| compound | symmetry | system | experiment | theory | remark | result |
|---|---|---|---|---|---|---|
| Ga2AlSb3 | P3m1 | - | - | PBEsol | - | density 5.107 g/cm³; average nearest-neighbor distance 2.651 Å; unit-cell edge length a 4.337 Å; lattice constant c 10.61 Å; Sb-site bond length averaged over the 4 nearest neighbours 2.655 Å |
| hexagonal CuIr intermetallic | #187 | - | - | PBEsol | - | density 16.28 g/cm³; average nearest-neighbor distance 2.630 Å; unit-cell edge length a 2.654 Å; lattice constant c 4.276 Å; Cu-site bond length averaged over the 12 nearest neighbours 2.642 Å |
| tetragonal SnSi2 (tin silicide) | #141 | - | - | PBEsol | - | density 5.047 g/cm³; average nearest-neighbor distance 2.517 Å; unit-cell edge length a 4.989 Å; lattice constant c 9.246 Å; mean bond length at the Sn site for 6-fold coordination 2.953 Å; mean bond length at the Si site for 6-fold coordination 2.711 Å |
| Al | Fm-3m | -1% uniaxial strain along [110] | unstrained Al (fcc, Fm-3m): density 2.7 g/cm³ | PBEsol | - | density 2.784 g/cm³; average nearest-neighbor distance 2.810 Å; minimum first-shell distance around Al 2.810 Å; longest Al bond length in the first coordination shell 2.850 Å; mean strain normal to the load axis 0.240 % |
| AsAlNSb | R3m | - | - | r2SCAN | - | density 4.802 g/cm³; average nearest-neighbor distance 2.170 Å; unit-cell edge length a 4.069 Å; lattice constant c 17.19 Å; As-site bond length averaged over the 3 nearest neighbours 2.356 Å |
| cubic perovskite cesium calcium bromide | - | - | a = 5.69 Å; CsCaBr3 (Pm-3m): density 3.72 g/cm³ (Eu2+-doped) | PBEsol | - | density 3.808 g/cm³; average nearest-neighbor distance 3.057 Å; unit-cell edge length a 5.646 Å; Ca-site bond length averaged over the 6 nearest neighbours 2.823 Å |
| trigonal ZrMoN (zirconium molybdenum nitride) | #156 | - | - | PBEsol | - | density 8.078 g/cm³; average nearest-neighbor distance 2.147 Å; unit-cell edge length a 3.152 Å; lattice constant c 4.807 Å; Mo-site bond length averaged over the 3 nearest neighbours 2.112 Å |
| antiperovskite CCdNi3 | - | - | a = 3.844 Å (cubic anti-perovskite) | PBEsol | - | density 9.014 g/cm³; average nearest-neighbor distance 2.063 Å; unit-cell edge length a 3.811 Å; Cd-site bond length averaged over the 12 nearest neighbours 2.695 Å |
| cubic LiPt3 intermetallic | #221 | - | - | PBEsol | - | density 17.56 g/cm³; average nearest-neighbor distance 2.705 Å; unit-cell edge length a 3.826 Å; Pt-site bond length averaged over the 12 nearest neighbours 2.705 Å |
| tetragonal Hf2TaWN2 (hafnium tantalum tungsten nitride) | #99 | - | - | r2SCAN | - | density 14.43 g/cm³; average nearest-neighbor distance 2.251 Å; unit-cell edge length a 3.007 Å; lattice constant c 9.537 Å; d_avg (Hf site to first-shell neighbours) 2.439 Å |
| NaCl-type scandium phosphide | - | - | density 3.364 g/cm³ (X-ray), a = 5.313 Å (NaCl type, powder) | PBEsol | - | density 3.487 g/cm³; average nearest-neighbor distance 2.625 Å; unit-cell edge length a 5.249 Å; P-site bond length averaged over the 6 nearest neighbours 2.625 Å |
| orthorhombic NbTi3N4 (niobium titanium nitride) | #65 | - | - | PBEsol | - | density 6.317 g/cm³; average nearest-neighbor distance 2.106 Å; unit-cell edge length a 6.027 Å; lattice parameter b 8.494 Å; lattice constant c 3.005 Å; Nb-site bond length averaged over the 6 nearest neighbours 2.164 Å |
| ZrWSi | P3m1 | - | - | PBEsol | - | density 9.474 g/cm³; average nearest-neighbor distance 2.539 Å; unit-cell edge length a 3.319 Å; lattice constant c 5.571 Å; Si-site bond length averaged over the 6 nearest neighbours 2.577 Å |
| cubic nickel monoiodide | #225 | - | - | PBEsol | doubtful | density 8.104 g/cm³ |
| hexagonal osmium diboride | - | - | a = 2.916, c = 7.376 Å (powder X-ray diffraction); OsB2 (orthorhombic, Pmmn): density 12.83 g/cm³ (theoretical density from lattice) | PBEsol | - | density 13.04 g/cm³; average nearest-neighbor distance 1.974 Å; unit-cell edge length a 2.921 Å; lattice constant c 7.301 Å; Os-site bond length averaged over the 8 nearest neighbours 2.215 Å |
| LiAu5 | F-43m | - | - | r2SCAN | - | density 14.50 g/cm³; average nearest-neighbor distance 2.874 Å; unit-cell edge length a 7.688 Å; Li-site bond length averaged over the 16 nearest neighbours 3.223 Å |
| rock-salt zirconium nitride | - | - | density 7.35 g/cm³ (fcc), a = 4.575 Å | PBEsol | - | density 7.409 g/cm³; average nearest-neighbor distance 2.276 Å; unit-cell edge length a 4.552 Å; mean bond length at the Zr site for 6-fold coordination 2.276 Å |
| perovskite CMgNi3 | - | (001)-plane biaxial strain: -2% | - | PBEsol | - | density 6.751 g/cm³; average nearest-neighbor distance 2.014 Å; minimum first-shell distance around C 1.848 Å; longest C bond length in the first coordination shell 1.912 Å; lattice strain Δd/d0 of the (001) planes 1.359 % |
| trigonal SrCu2Sb2 (strontium copper antimonide) | #164 | - | - | PBEsol | - | density 6.384 g/cm³; average nearest-neighbor distance 2.710 Å; unit-cell edge length a 4.418 Å; lattice constant c 7.052 Å; Cu-site bond length averaged over the 4 nearest neighbours 2.575 Å |
| body-centered cubic lithium | - | - | density 0.534 g/cm³ (at STP), a = 3.5 Å (bcc, 298 K) | PBEsol | - | density 0.568 g/cm³; average nearest-neighbor distance 2.976 Å; unit-cell edge length a 3.437 Å; Li-site bond length averaged over the 8 nearest neighbours 2.976 Å |
| CoPtIrAl3 | P4mm | - | - | PBEsol | - | density 11.20 g/cm³; average nearest-neighbor distance 2.539 Å; unit-cell edge length a 2.860 Å; lattice constant c 9.561 Å; Ir-site bond length averaged over the 8 nearest neighbours 2.581 Å |
| tetragonal TiNbRu2 intermetallic | #123 | - | - | r2SCAN | - | density 9.443 g/cm³; average nearest-neighbor distance 2.674 Å; unit-cell edge length a 3.090 Å; lattice constant c 6.313 Å; Nb-site bond length averaged over the 8 nearest neighbours 2.742 Å |
| SrCu2Si2 | I4/mmm | - | a = 4.2 Å | PBEsol | - | density 5.330 g/cm³; average nearest-neighbor distance 2.564 Å; unit-cell edge length a 4.144 Å; lattice constant c 9.831 Å; Cu-site bond length averaged over the 4 nearest neighbours 2.411 Å |
| trigonal Cu2RhAg intermetallic | #156 | - | - | PBEsol | - | density 10.50 g/cm³; average nearest-neighbor distance 2.563 Å; unit-cell edge length a 2.672 Å; lattice constant c 8.644 Å; Cu-site bond length averaged over the 12 nearest neighbours 2.621 Å |
| cubic LiRuIn2 intermetallic | #225 | - | a = 6.439 Å (diffraction) | PBEsol | - | density 8.447 g/cm³; average nearest-neighbor distance 2.783 Å; unit-cell edge length a 6.427 Å; In-site bond length averaged over the 8 nearest neighbours 2.783 Å |
| galena (lead sulfide) | #225 | Pmmn before relaxation | density 7.6 g/cm³ (rock salt, 300 K), a = 5.93 Å (rock salt, 298 K) | PBEsol | - | density 7.749 g/cm³; average nearest-neighbor distance 2.949 Å; unit-cell edge length a 5.897 Å; shortest interatomic distance involving Pb 2.949 Å |
| Cu3LaAl2O6 | C2/m | - | - | r2SCAN | - | density 5.466 g/cm³; average nearest-neighbor distance 1.904 Å; unit-cell edge length a 5.425 Å; lattice parameter b 9.420 Å; lattice constant c 5.970 Å; cell angle beta (conventional cell) 107.3 degrees |
| KF | Fm-3m | - | density 2.48 g/cm³ (cubic, 298 K), a = 5.34 Å (298 K, x-ray diffraction) | PBEsol | - | density 2.578 g/cm³; average nearest-neighbor distance 2.655 Å; unit-cell edge length a 5.310 Å; K-site bond length averaged over the 6 nearest neighbours 2.655 Å |
| wurtzite beryllium telluride | - | - | BeTe (zincblende, F-43m): density 5.09 g/cm³ (calculated (X-ray) density) | PBEsol | - | density 5.155 g/cm³; average nearest-neighbor distance 2.424 Å; unit-cell edge length a 3.948 Å; lattice constant c 6.520 Å; Te-site bond length averaged over the 4 nearest neighbours 2.427 Å |
| B2 RuZr | - | (001)-plane biaxial strain: +1.5% | - | PBEsol | - | density 9.281 g/cm³; average nearest-neighbor distance 2.817 Å; minimum first-shell distance around Zr 2.817 Å; longest Zr bond length in the first coordination shell 2.817 Å; lattice strain Δd/d0 of the (001) planes -1.064 % |
| zinc-blende gallium phosphide | - | (001)-plane biaxial strain: +0.8% | unstrained GaP (cubic -43m, F-43m): density 4130 kg/m³, or 4.13 g/cm³ | PBEsol | - | density 4.128 g/cm³; average nearest-neighbor distance 2.361 Å; minimum first-shell distance around Ga 2.361 Å; longest Ga bond length in the first coordination shell 2.361 Å; lattice strain Δd/d0 of the (001) planes -0.756 % |
| hexagonal Nb2HfC (niobium hafnium carbide) | #194 | - | - | PBEsol | - | density 9.909 g/cm³; average nearest-neighbor distance 2.411 Å; unit-cell edge length a 3.107 Å; lattice constant c 15.09 Å; Hf-site bond length averaged over the 12 nearest neighbours 3.106 Å |